Simulation summary

According to GGA-PBEsol, Ba₂ZnTe₂F₂ in No. 115 has an incompressibility of 45 GPa.

At the HSE03 level, YWO₄ in No. 15 shows a volume of 12.0 Å³/atom.

According to r2SCAN+SOC, Mg4Au3Ga in P4/mmm has a volume of 17.7 Å³/atom.

According to PET-MAD-S 1.6 (machine-learned potential), Pt₂Ni₂CuRu₃ in No. 69 (ε_biax = -1% in the (001) plane) (remark: without LO-TO splitting) has a maximum zone-center phonon frequency (no LO-TO splitting) of 271 1/cm.

At the rSCAN level, antifluorite magnesium silicide shows a volume of 21.1 Å³/atom. Measurements on Mg2Si (Fm-3m) find a volume of 21.34 Å³/atom (diffraction).

At the MACE-MPA-0 (machine-learned potential) level, Ge₄S₂SeTe in No. 8 (at a pressure of 1 GPa) (remark: without LO-TO splitting) shows a maximum zone-center phonon frequency (no LO-TO splitting) of 242 1/cm.

At the GGA-PBEsol level, CaZn₃Bi₂N₆ in No. 1 shows a theoretical E_g of 0.00 eV.

According to MS-B86bl, LaCuAs in No. 187 has a near-Fermi-level density of states (DOS, window half-width ≈ 0.2 eV) of 0.779 states/eV per atom and a ⟨v_F⟩ of 2.997 10⁵ m/s.